DFT results

## Cs2Zn2AsP (P-6m2), m/n superlattice, m = 1, n = 1
WC results
remark: doubtful: it includes the strain energy of another functional's geometry
formation energy from the elements: -0.42 eV/atom

## MgLa2N2 (I4/mmm)
PET-OMAD-S (machine-learned potential) results
average volume per atom: 19.3 A^3/atom

## Cd4MgHgSe4Te2 (Pmn2_1), m/n superlattice, m = 2, n = 2
HSE results
average volume per atom: 30.7 A^3/atom

## LiCoIrSi (F-43m), 1 + 1 superlattice
HSE results
bulk modulus B0: 223 GPa

## Zn2SiGeP4 (Pm), 1 + 1 superlattice
MACE-MPA-0 (machine-learned potential) results
bulk modulus B0: 79 GPa

## Y2Co3RuSi4 (P-4m2)
HSE results
density of electronic states g(E) within roughly 0.4 eV on either side of the Fermi level: 0.363 states/eV per atom
spin polarisation near the Fermi level: 15.07 %

## Al2AsP (P-6m2), 3 + 3 superlattice
GFN1-xTB (tight binding) results
average volume per atom: 17.0 A^3/atom

## Ca2La2Zn2Al (R3m), m/n superlattice, m = 4, n = 4
r²SCAN results
density of electronic states g(E) within roughly 0.4 eV on either side of the Fermi level: 0.822 states/eV per atom

## SnPbMg2Se2Te2 (P3m1), m/n superlattice, m = 2, n = 2
DFT-LDA results
theoretical bandgap energy: 0.83 eV

## TiAu5 (Cmmm)
r²SCAN results
crystallographic density Dx: 16.48 g/cc
average nearest-neighbor distance ⟨dNN⟩: 2.828 Å
lattice parameter along the a axis: 4.220 Å
b-axis length: 12.41 Å
c-axis length: 3.974 Å
mean nearest-neighbour (NN) distance of titanium for a coordination number of 12: 2.880 Å

## PdPbS (Pca21)
r²SCAN results
density of electronic states g(E) within roughly 0.4 eV on either side of the Fermi level: 0.258 states/eV per atom

## ordered Zr0.5Ti0.5Te2 (C2/m)
r2SCAN+D3(BJ) results
density of electronic states g(E) within roughly 0.4 eV on either side of the Fermi level: 0.387 states/eV per atom

## InCl (Fm-3m)
PET-OMat-S (machine-learned potential) results
average volume per atom: 33.8 A^3/atom
lab value: InCl (P213): volume = 29.56 Å³/atom (diffraction)

## CaBi2O4 (C2/m)
r²SCAN results
strong-absorption onset (α = 10 μm⁻¹): 3.752 eV
589 nm reflectivity: 16.25 %
refractive index n (λ = 589 nm): 2.351
extinction coefficient at 589 nm: 0.000
refractive index n (λ = 193 nm): 2.292
extinction coefficient at 193 nm: 1.325

## ScNi4Au (F-43m)
GGA-PBEsol results
formation energy from the elements: -0.42 eV/atom

## Sc4Au2ZnAl (R-3m)
r²SCAN results
theoretical bandgap energy: 0.00 eV